rVV10 predicts that MoSeTe (P6_3mc, No. 186) has a lattice parameter a of 3.477 Å, a lattice parameter c of 13.63 Å, a crystallographic density D_x of 7.038 g/cm3, an average nearest-neighbour interatomic distance of 2.642 Å and an average interlayer distance d of 6.817 Å. DFT (PBE) gives trigonal barium disilicide a lattice parameter a of 4.082 Å and a lattice parameter c of 5.349 Å. In the lab, it shows a = 4.065, c = 5.347 Å (polycrystal, powder XRD). DFT (PBEsol) predicts that a Ge(Al) center (site 2 of 3) in In2Ga3Al3N8 (Pm, No. 6) (substitution level 1/6) has a lattice parameter a of 7.741 Å, a lattice constant b of 3.237 Å, a lattice parameter c of 7.753 Å, a mean distance between the dopant and its 4 nearest neighbours of 1.927 Å and a relative change in volume per atom of 1.247 %. r2SCAN meta-GGA predicts that ThAu2Al2 (Cmme) has a lattice parameter a of 6.210 Å, a lattice constant b of 6.223 Å and a lattice parameter c of 10.41 Å. DFT (PBEsol) predicts that Cd2TeS (P-4m2, No. 115) has a lattice parameter a of 4.368 Å and a lattice parameter c of 6.130 Å. DFT (PBEsol) predicts that a Sn(In) center (site 3 of 3) in In3AlPAs3 (P3m1, No. 156) (substitution level 1/12) has a lattice parameter a of 4.203 Å, a lattice parameter c of 13.74 Å, a mean distance between the dopant and its 4 nearest neighbours of 2.614 Å and a relative change in volume per atom of 0.641 %. DFT (PBEsol) gives Ba substituting for Cs (site 2 of 2) in Cs2Te5 (Cmcm) (12.5% Ba) a lattice parameter a of 9.328 Å, a lattice constant b of 11.96 Å, a lattice parameter c of 9.901 Å, a mean distance between the dopant and its 10 nearest neighbours of 3.788 Å and a relative change in volume per atom of -2.333 %. DFT (PBEsol) predicts that a Zn(In) center in AlInGa2P4 (I-42m, No. 121) (substitution level 1/4) has a lattice parameter a of 5.502 Å, a lattice parameter c of 11.11 Å, a mean distance between the dopant and its 4 nearest neighbours of 2.361 Å and a relative change in volume per atom of -1.718 %.